{"formula": "α-PtO2", "sg": "P-3m1", "case": "sheet, 3 layers", "xc": "HSE06@PBE", "ionization potential [eV]": 8.09}
{"formula": "3R-MoSe2", "case": "2D sheet, 2 layers", "xc": "HSE06@PBE", "remark": "doubtful", "ionization potential [eV]": 5.21}
{"formula": "(11-20) YScIn2N4 surface", "sg": "R-3m", "case": "6.7 Å film", "xc": "DFT (PBEsol)", "ionization potential [eV]": 4.06}
{"formula": "Al4Ga2TeSe5", "case": "2D sheet", "xc": "PBE+D4", "remark": "doubtful", "ionization potential [eV]": 5.95}
{"formula": "(001) θ-Al2O3 surface", "case": "11.0 Å film", "xc": "HSE06@PBE", "ionization potential [eV]": 7.92}
{"formula": "Hf3SeS5", "case": "2D sheet", "xc": "r2SCAN meta-GGA", "ionization potential [eV]": 7.08}
{"formula": "(11-20) ScAlO3 surface", "sg": "R3c", "case": "5.1 Å film", "xc": "DFT-LDA", "ionization potential [eV]": 6.77}
{"formula": "(100) SnSi surface", "sg": "Pmma", "case": "8.4 Å film, hydrogen-capped", "xc": "DFT-LDA", "ionization potential [eV]": 4.56}
{"formula": "WTe2", "sg": "R3m", "case": "2D sheet, 2 layers", "xc": "PBE0@PBE", "remark": "doubtful", "ionization potential [eV]": 5.22}
{"formula": "(11-20) Al4P2AsSb surface", "sg": "R3m", "case": "10.0 Å film", "xc": "PBE+D3(BJ)", "ionization potential [eV]": 5.00}
{"formula": "(100) AlNO4 surface", "sg": "P21", "case": "3.9 Å film", "xc": "DFT (PBEsol)", "ionization potential [eV]": 7.93}
{"formula": "(100) Zn5SeTe4 surface", "sg": "Imm2", "case": "6.4 Å film", "xc": "DFT (PBEsol)", "ionization potential [eV]": 5.29}
{"formula": "GdScO3", "sg": "Pnma", "case": "(100) surface, 11.5 Å film", "xc": "HSE06 hybrid DFT", "ionization potential [eV]": 6.73}
{"formula": "(010) Si2GeN4 surface", "sg": "P21/m", "case": "5.9 Å film", "xc": "DFT (PBEsol)", "ionization potential [eV]": 6.23}
{"formula": "(010) Ge2STe surface", "sg": "Cm", "case": "16.1 Å film", "xc": "HSE06 hybrid DFT", "ionization potential [eV]": 5.19}
{"formula": "Sb4TeS5", "case": "2D sheet", "xc": "HSE06+D3(BJ)", "remark": "doubtful", "ionization potential [eV]": 5.31}
{"formula": "(11-20) Cs2TiPCl surface", "sg": "P-6m2", "case": "6.4 Å film", "xc": "DFT (PBEsol)", "ionization potential [eV]": 2.84}
{"formula": "(001) TiO2 surface", "sg": "Pnma", "case": "13.5 Å film", "xc": "DFT (PBEsol)", "ionization potential [eV]": 6.64, "lab value": "TiO2 (P42/mnm): ionisation energy = 7.57 eV (single crystal, (001) face, UPS work function plus XPS valence-band edge)"}
{"formula": "ZnSe", "case": "(10-10) film, about 10 Å thick, with Te for the outermost Se", "xc": "DFT (PBEsol)", "ionization potential [eV]": 4.85}
{"formula": "(11-20) h-MgO surface", "sg": "P63/mmc", "case": "3.5 Å film", "xc": "DFT-LDA", "ionization potential [eV]": 5.72, "lab value": "MgO (Fm-3m): ionisation energy = 6.7 eV (MIES)"}
{"formula": "wurtzite CdSe", "sg": "P63mc", "case": "(11-20) surface, 4.3 Å film", "xc": "DFT (PBEsol)", "ionization potential [eV]": 5.91, "lab value": "CdSe (P63mc): ionisation energy = 6.6 eV (photoemission threshold)"}
{"formula": "Hf4ZrSe10", "sg": "C2/m", "case": "2D sheet, 1 layer", "xc": "PBE+D3(BJ)", "ionization potential [eV]": 5.47}
{"formula": "ZrF2", "case": "2D sheet", "xc": "DFT (PBE)", "ionization potential [eV]": 4.72}
{"formula": "Sb4Se3S3", "case": "2D sheet", "xc": "DFT-LDA", "remark": "doubtful", "ionization potential [eV]": 5.98}